TbMn4Al8 (space group I4/mmm) by DFT-PBE => volume 15.1 Å³/atom
α-cristobalite silicon(IV) oxide by DFT-PBEsol => calculated smallest direct gap 5.551 eV [observed: SiO2 (P42/mnm): optical gap = 8.75 eV (single crystal, 290 K, optical absorption threshold)]
Ag5CuSn2 (space group Pmm2), +1.5% [100] uniaxial strain by SevenNet-l3i5 (machine-learned potential) => energy relative to the unstrained cell 0.465 meV/atom, uniaxial stress, positive in tension 0.508 GPa
dimagnesium plumbide (space group Fm-3m) by DFT (LDA) (remark: doubtful) => density of states within about 0.2 eV of the Fermi level 0.094 states/eV per atom
SnGeSi4O12 (space group C2), -2.4% biaxial strain in (001), no Poisson relaxation by DFT-PBEsol (remark: doubtful) => hole mass (harmonic mean over directions) 4.015 m_e
Y2CoAl8 (space group P4/mmm), at a pressure of 10 GPa by DFT-PBE => lattice constant a 4.084 Å, lattice constant c 10.83 Å, density 4.161 g/cm³, mean distance to the nearest neighbour 2.668 Å, shortest distance from Al to its first shell of neighbours 2.404 Å, longest distance from Al to its first shell of neighbours 2.920 Å
C11b NbSi2 (space group I4/mmm), +1% biaxial strain in the (001) plane by DFT (LDA) => density of states within about 0.2 eV of the Fermi level 0.325 states/eV per atom, mean Fermi velocity 6.596 10⁵ m/s, energy relative to the unstrained cell 3.041 meV/atom, mean in-plane stress, positive in tension 3.643 GPa
In6Al2N7P (space group Cm) by DFT-HSE06 => calculated band gap 0.00 eV
LaIr5 (space group P6/mmm), using the LaNi5 cell parameters by DFT-PBEsol => calculated band gap 0.00 eV [observed: unstrained LaIr5 (D2d, P6/mmm): band gap = 0 eV (a metal, no gap)]
La2TiMnO7 (space group Cmc21) by DFT-r2SCAN => largest spin moment on one atom 2.810 μB
cadmium metastannate (space group R32) by DFT-PBEsol (remark: doubtful) => hole mass (harmonic mean over directions) 1.585 m_e
K2NaCl3 (space group P-3m1), (0001)-plane biaxial strain: -1.5% by HSE06@PBE => calculated smallest direct gap 6.501 eV